Simulation summary

Crystal  Symmetry  Case  measured  Functional  Remark  Result
Rb2N3I  #127  -  -  DFT (r2SCAN)  -  average electronic part of the relative permittivity 2.735; direction-averaged n(0) 1.654; birefringence n_∥ − n_⊥ relative to the optic axis -0.118
Mg2Al2Se3Te2  #164  -  -  rev-vdW-DF2  -  C13 12.77 GPa; C33 50.47 GPa; C44 13.07 GPa; ν_H 0.258
MgCd2Se2Te  #44  -  -  hybrid DFT (HSE06)  -  lowest Γ-point phonon frequency excluding acoustic modes (imaginary reported as negative) 45.89 cm^-1
RbLiGeF6  #149  -  -  DFT-PBEsol  doubtful  directionally averaged hole effective mass (harmonic mean) 8.249 m_e
lithium arsenide (Li3As)  #225  -  Li3As (P63/mmc): volume = 16.27 Å³/atom (diffraction)  hybrid DFT (HSE06)  -  volume per atom 14.1 Å³ per atom
HfAg2  #129  -  -  DFT-PBEsol  -  ΔH_f -0.06 eV per atom
BiAlF6  #148  -  -  DFT (r2SCAN)  -  lowest Γ-point phonon frequency excluding acoustic modes (imaginary reported as negative) 122.8 cm^-1
L-Mg2NF  -  -  -  MS0  -  ΔH_f -1.89 eV per atom
In3ScAl2Sb6  Pmm2  -  -  N12  -  volume per atom 32.6 Å³ per atom
Co2Sn2Ge  P-3m1  on the lattice of Co2Al2Ge  -  DFT-PBEsol  -  lowest Γ-point phonon frequency excluding acoustic modes (imaginary reported as negative) 157.1 cm^-1
MgTeO4  #82  -  -  HSEsol  -  calculated direct band gap 5.093 eV
silicon diselenide (SiSe2)  #72  at 8 GPa  -  r²SCAN+D3(BJ)  -  lowest Γ-point phonon frequency excluding acoustic modes (imaginary reported as negative) 101.3 cm^-1
ScInN2  #115  -  -  rSCAN  -  effective mass of electrons 0.28 m_e
Y3AgZn3Si2  #189  -  -  DFT-PBEsol  -  C33 163.2 GPa; C44 84.05 GPa; ν_H 0.238; longitudinal acoustic velocity (polycrystalline average) 5.322 km s⁻¹; isotropic aggregate V_S 3.122 km s⁻¹; elastic-constant Debye temperature T_D 387.5 K
Cd3S2Se  #44  -  -  DFT-PBEsol  without LO-TO splitting  ω_max(Γ) 285 cm^-1
AuSn2  #58  +1.5% biaxial strain in the (010) plane  -  DFT (r2SCAN)  without LO-TO splitting  ω_max(Γ) 162 cm^-1
CsRb4Cl5  #71  -  -  r²SCAN+D4  without LO-TO splitting  ω_max(Γ) 154 cm^-1
CaNi4AsP2  #123  -  -  DFT (r2SCAN)  -  ΔH_f -0.67 eV per atom
YSc2InN4  #65  +0.5% biaxial strain in the (001) plane  -  revTPSS  -  ΔE vs. the undeformed cell 0.616 meV per atom; direction-averaged in-plane stress σ_ip (positive for tension) 1.942 GPa
MoSbAs  C2/m  -  -  hybrid DFT (HSE06)  -  ΔH_f -0.05 eV per atom
CaAg2Te2  #164  -  -  DFT-PBEsol  -  C13 36.11 GPa; C33 74.52 GPa; C44 9.97 GPa; ν_H 0.370; longitudinal acoustic velocity (polycrystalline average) 3.282 km s⁻¹; isotropic aggregate V_S 1.493 km s⁻¹
molybdenum dioxide (MoO2)  #225  -  -  SOGGA  -  largest single-site spin moment (m_max) 1.782 μB
BaSrOsH6  F-43m  -  -  evGW@r²SCAN  -  calculated bandgap energy 4.07 eV
rutile SnO2  P42/mnm  -  volume = 11.91 Å³/atom (diffraction)  HSEsol  -  volume per atom 11.8 Å³ per atom